Simulation summary

We ran DFT-PBEsol on hexagonal close-packed Ta and found that its volume is 18.1 Å³ per atom. When Ta (P-421m) is measured, the volume is 18.44 Å³/atom (295 K, diffraction). We ran rigid-ion Morse (force field) on cubic SrTiO3 (-0.75% biaxial strain in the (001) plane) and found that its volume is 12.0 Å³ per atom. Experimentally, unstrained SrTiO3 (Pm-3m) has a volume of 11.91 Å³/atom (diffraction). We ran PW91 on Ag3Cu3Sn2 (Pm, #6) (remark: doubtful: it includes the strain energy of another functional's geometry) and found that its energy of formation is 0.04 eV per atom. We ran vdW-DF2 on CuAu-type CuInSe2 (at 2 GPa) and found that its volume is 27.4 Å³ per atom. Measurements on CuInSe2 (I-42d) at ambient pressure find a volume of 24.29 Å³/atom (diffraction).